{"compound": "TaSi", "space_group": "P63/mmc", "method": "PET-OMat-S (machine-learned potential)", "mean atomic volume [A^3/atom]": 21}
{"compound": "SnGeSi2O8", "space_group": "Cmm2", "method": "DFT (PBEsol)", "lattice parameter a [Å]": 6.141, "cell parameter along the b axis [Å]": 6.278, "lattice constant c [Å]": 5.767}
{"compound": "LaIrSi3", "space_group": "I4mm", "system": "neutral La vacancy, 25-atom cell, from the pure elements", "method": "BLYP", "remark": "doubtful: it includes the strain energy of another functional's geometry", "defect formation energy [eV]": 3.2}
{"compound": "InN", "system": "(11-20) film, about 7 Å thick", "method": "HSE06@PBE", "calculated lowest direct bandgap [eV]": 1.181}
{"compound": "Pb4Hf2TiSnO12", "space_group": "I4mm", "method": "DFT (PBEsol)", "reciprocal of the direction-averaged inverse hole effective mass [m_e]": 0.581, "enthalpy of mixing ΔH_mix from the P4mm end members Pb2HfTiO6 and Pb2HfSnO6 [meV per atom]": 0.198}
{"compound": "NiCuAl(010) surface", "space_group": "Cm", "system": "5.5 Å thick layer", "method": "DFT (PBE)", "γ_surf [J m-2]": 1.6}
{"compound": "rutile TiO2(100) surface", "space_group": "P42/mnm", "system": "6.9 Å thick layer", "observed": "bulk TiO2 (rutile, P42/mnm): smallest direct gap 3.2 eV", "method": "hybrid DFT (HSE06)", "calculated lowest direct bandgap [eV]": 3.682}
{"compound": "Hf4Se3S5", "space_group": "Cm", "system": "isolated sheet, 2-layer", "method": "HSE06@PBE", "E_vac − E_CBM [eV]": 4.8}
{"compound": "chalcopyrite CuGaS2", "system": "neutral copper self-interstitial, vs. pure elements, 32 atoms/cell", "method": "DFT (r2SCAN)", "defect formation energy [eV]": 2.9}
{"compound": "Bi2O2Te", "space_group": "I4/mmm", "observed": "a = 3.98, c = 12.7 Å (tetragonal layered)", "method": "DFT (PBEsol)", "lattice parameter a [Å]": 3.968, "lattice constant c [Å]": 12.62, "ρ [g/cm^3]": 9.653, "avg. NN distance r_NN [Å]": 2.548, "minimum interatomic distance [Å]": 2.335}
{"compound": "As2O3", "space_group": "Fdd2", "system": "isolated sheet, 2-layer", "method": "HSE06@PBE", "ionization potential [eV]": 6.7}
{"compound": "HfSe2", "system": "substitutional phosphorus impurity at the selenium site in a sheet, 12.5% P-doped", "method": "MS2", "DOS near E_F (about ±0.4 eV) [states/eV per atom]": 0.254}